DFT results

Calculations on CrB-type YbSi with r2SCAN yield a lowest zone-center optical phonon frequency (negative if imaginary) of 92.36 cm^-1.
With HSE06, we obtain for HgGaSSe (P-6m2) a calculated band gap of 0.71 eV.
With PW91, we obtain for ideal beta-cristobalite GeO2 (remark: doubtful: it includes the strain energy of another functional's geometry) a ΔEf of -1.42 eV per atom. Experiment gives GeO2 (phase not stated) a formation enthalpy of -580 kJ/mol (298 K).
With r2SCAN+D3(BJ)-ATM+SOC, we obtain for pyrite IrO2 (remark: doubtful) a density of states within about 0.4 eV of the Fermi energy of 0.578 states/eV per atom.
With PBEsol, we obtain for LaMnO3 (R-3c) (spins alternating (0001) planes) a cell volume per atom of 11.6 Å³/atom. When LaMnO3 (R-3c) is measured, the volume is 11.80 Å³/atom (diffraction).
Calculations on MgZn4O5 (P3m1, No. 156) with r2SCAN yield a calculated lowest direct bandgap of 1.407 eV. Experiment gives Zn0.8Mg0.2O (alloy, Fm-3m) a smallest direct gap of 4.73 eV (film, abstract says band gap).
Calculations on SnSi2O6 (C2, No. 5) with PBEsol yield a calculated band gap of 3.32 eV.
With optB88-vdW, we obtain for a freestanding sheet of Ge2SSe a calculated band gap of 1.55 eV.